Simulation summary

Within r²SCAN, ScBeCF (P63mc) is found to have a bulk modulus B of 138 GPa.
Within TASK, vanadyl phosphate (Cc, no. 9) is found to have a calculated TASK band gap indirectness (E_dir − Eg) of 0.00 eV.
Within r2SCAN+U, Cs4Na2Cu4CoAlF24 (P1, no. 1) is found to have an atomic volume of 15.0 A^3/atom.
Within r2SCAN+rVV10, BiGeS4 (C2/m, no. 12) is found to have a calculated bandgap energy of 1.25 eV.
MoAgAsS (P3m1, no. 156) was studied in r2SCAN+rVV10, where its modulus of rigidity (G) equals 35 GPa and its tensile modulus equals 93 GPa.
Within r²SCAN, the Ni-Pt compound NiPt (P6_3/mmc, no. 194) is found to have a ΔHf of -0.03 eV/atom. When NiPt (P4/mmm) is measured, the formation enthalpy is -19 kJ/mol (298 K, calorimetry).
yttrium zinc ruthenium oxide (Y2ZnRuO6) (Pmmm, no. 47) was studied in r²SCAN, where its ΔHf equals -2.42 eV/atom.
Within r²SCAN, iron ruthenium aluminum boride (FeRu4AlB2) (P-6m2, no. 187) is found to have a largest local moment of 3.10 μ_B, a μ0M of 0.00 T, a modulus of the electron spin polarization P(EF) of 0.00 % and an energy change from FM to the most stable non-FM ordering of -120 meV per magnetic atom.